| Crystal | Space group | Case | lab value | Functional | Remark | Result |
|---|---|---|---|---|---|---|
| Bi3Sb2Te5 | No. 166 | at 1.5 GPa | - | DFT-PBEsol | - | a 4.721 Å; cell length c 46.88 Å; ρ 8.304 g/cm^3; mean distance to the closest neighbouring atom 3.133 Å; shortest center-to-vertex distance in the Sb coordination polyhedron 3.100 Å; distance from Sb to its farthest first-shell neighbor 3.126 Å |
| GeSi5N8 | No. 6 | -3% biaxial strain in the (010) plane | - | GFN1-xTB (tight binding) | - | mean atomic volume 11.1 Å³/atom |
| Ti2N2O | No. 36 | - | - | SCAN | doubtful | hole effective mass (harmonic mean over directions) 1.806 m₀ |
| SnPtS2Se2 | Pm | -2.4% uniaxial strain along [010] | - | PBE+D3(BJ) | - | strain-induced change in total energy 4.722 meV atom⁻¹; longitudinal stress in uniaxial tension (+) or compression (−) -2.938 GPa |
| Ga4NP2As | Amm2 | at 8 GPa | - | DFT-PBEsol | doubtful: the result may have an error that comes from the set-up or the analysis | average Ga-site bond length (first coordination sphere) 2.191 Å |
| intermetallic Hf2AgCd | No. 99 | +3% biaxial strain in the (001) plane | - | SCAN | - | mean atomic volume 20.3 Å³/atom |
| Rb3BrI2 | No. 123 | - | - | DFT (LDA) | without LO-TO splitting | highest-frequency Γ mode without LO–TO splitting 109 cm-1 |
| Pd4GeSi | C2/m | at 6 GPa | - | DFT-r2SCAN | - | density of states within about 0.2 eV of the Fermi energy 0.340 states/eV per atom |
| HfW2NbC4 (hafnium tungsten niobium carbide) | No. 25 | - | - | MACE-MPA-0 (machine-learned potential) | - | mean atomic volume 11.2 Å³/atom |
| ScYAl2O6 (scandium yttrium aluminum oxide) | No. 44 | - | - | MACE-MPA-0+D3(BJ) (machine-learned potential) | without LO-TO splitting | highest-frequency Γ mode without LO–TO splitting 764 cm-1 |
| Ta6TiSiC4 | No. 187 | - | - | DFT-PBE | - | calculated band-gap energy 0.00 eV |
| KNaTaNbO6 | No. 47 | -0.8% biaxial strain in the (100) plane | - | MACE-MPA-0 (machine-learned potential) | - | strain-induced change in total energy 2.235 meV atom⁻¹; half-trace of the in-plane stress tensor (compression negative) -3.513 GPa |
| Mn2SnS4 (manganese tin sulfide) | No. 65 | - | - | DFT-HSE06 | - | maximum spin magnetic moment on a single atom 4.403 μB |
| intermetallic MnFePd3Ni3 | No. 115 | -0.5% biaxial strain in the (001) plane | - | DFT-PBEsol | - | relative change in the (001) interplanar spacing 0.568 % |
| B1 potassium bromide | - | - | volume 35.94 Å³/atom (diffraction) | PET-OMat-S+D3(BJ) (machine-learned potential) | - | mean atomic volume 35.4 Å³/atom |
| GeSi4C | No. 44 | - | - | DFT-PBE | - | mean atomic volume 17.4 Å³/atom |